| crystal | symmetry | system | experimental value | method | formation enthalpy [eV per atom] |
|---|---|---|---|---|---|
| orthorhombic BiSb$_2$Se$_4$ | #63 | - | - | r2SCAN+rVV10 | -0.22 |
| monoclinic CsSH | #11 | - | CsSH (Pm-3m): formation enthalpy = -263.2 kJ/mol | r2SCAN+rVV10 | -0.94 |
| La4Ga2O9 | P21/c | - | - | r2SCAN+rVV10 | -3.26 |
| tetragonal ThNiBN | #129 | - | - | DFT (r2SCAN) | -1.10 |
| tetragonal Rb$_2$SeCl$_4$ | #123 | - | - | DFT (r2SCAN) | -1.46 |
| NbNi3 | Pmmn | - | formation enthalpy = -130 kJ/mol (give or take 0.049, by calorimetry) | DFT (r2SCAN) | -0.28 |
| tetragonal MgRhSn$_4$ | #140 | - | - | r2SCAN+rVV10 | -0.24 |
| CeZn2Al2 | I4/mmm | - | - | DFT (r2SCAN) | -0.47 |
| cubic HfRuBi | #216 | - | - | DFT (r2SCAN) | -0.28 |
| orthorhombic ScGa(PO$_4$)$_2$ | #26 | - | - | r2SCAN+U | -2.77 |
| tetradymite (Bi2Te2S) | R-3m | - | - | r2SCAN+rVV10 | -0.34 |
| NiGaO3 | P-1 | - | - | r2SCAN+U | -1.50 |
| orthorhombic CsCaI$_3$ | #62 | treated as non-magnetic | - | r2SCAN+rVV10 | -1.86 |
| cubic Ta$_2$NbIr | #225 | - | - | DFT (r2SCAN) | -0.45 |
| tetragonal YSiO | #129 | - | - | DFT (PBEsol) | -2.14 |
| Rb2Zn5As4 | Cmcm | - | - | r2SCANh | -0.47 |
| tetragonal LiMgTa$_2$N$_4$ | #119 | - | - | DFT (r2SCAN) | -1.28 |
| trigonal Bi$_2$Mg$_4$O$_9$ | #165 | - | - | r2SCAN+rVV10 | -2.10 |
| tetragonal Ca$_{24}$AuHf$_3$O$_{32}$ | #123 | - | - | DFT (r2SCAN) | -3.16 |
| Ba$_2$GdNbO$_6$ double perovskite | #87 | - | - | DFT (r2SCAN) | -3.35 |
| La3N2 | C2/m | - | - | r2SCAN+rVV10 | -1.26 |
| Ho3RhO6 | R-3 | - | - | DFT (r2SCAN) | -3.19 |
| cubic BaZrO3 | Pm-3m | - | formation enthalpy = -1779.4 kJ/mol, or -3.6884 eV/atom | r2SCAN0 | -3.66 |
| monoclinic ZrSi$_{29}$N$_{40}$ | #6 | - | - | DFT (r2SCAN) | -1.27 |